{"compound": "CdSbP", "space_group": "R3m", "method": "HSE06", "formation energy from the elements [eV atom⁻¹]": 0.18}
{"compound": "Pt4PdV", "space_group": "C2/m", "method": "r2SCAN+SOC", "remark": "doubtful: it includes the strain energy of another functional's geometry", "formation energy from the elements [eV atom⁻¹]": -0.30}
{"compound": "ordered In0.5Ga0.5Se", "system": "two-dimensional (2D) nanosheet", "method": "MACE-MPA-0+D3(BJ) (machine-learned potential)", "formation energy from the elements [eV atom⁻¹]": -0.47}
{"compound": "MnP-type IrSi", "measured": "formation enthalpy -128.8 kJ/mol (powder, high-temperature direct synthesis calorimetry)", "method": "PBEsol", "formation energy from the elements [eV atom⁻¹]": -0.73}
{"compound": "Y6AlMgC2", "space_group": "P4/mmm", "system": "periodic 2/2 multilayer", "method": "MACE-MPA-0 (machine-learned potential)", "formation energy from the elements [eV atom⁻¹]": -0.35}
{"compound": "LaYFe2C4", "space_group": "P1", "system": "1 + 1 superlattice", "method": "PBEsol", "remark": "doubtful", "formation energy from the elements [eV atom⁻¹]": -0.28}
{"compound": "SnHgSrBa", "space_group": "P4/mmm", "system": "periodic 1/1 multilayer", "method": "r2SCAN", "formation energy from the elements [eV atom⁻¹]": -0.68}
{"compound": "CoNiSn", "space_group": "Cmcm", "method": "PBEsol", "formation energy from the elements [eV atom⁻¹]": -0.07}
{"compound": "InAu3Cu3Ag", "space_group": "P-6m2", "system": "periodic 1/1 multilayer", "method": "r2SCAN", "formation energy from the elements [eV atom⁻¹]": -0.01}
{"compound": "Ta2WTi", "space_group": "P4/mmm", "method": "r2SCAN", "formation energy from the elements [eV atom⁻¹]": 0.01}
{"compound": "Sc2MgO", "space_group": "R-3m", "method": "AM05", "remark": "doubtful: it includes the strain energy of another functional's geometry", "formation energy from the elements [eV atom⁻¹]": -1.55}
{"compound": "RhMn3Ti4", "space_group": "P4/mmm", "method": "LDA", "remark": "doubtful: it includes the strain energy of another functional's geometry", "formation energy from the elements [eV atom⁻¹]": -0.45}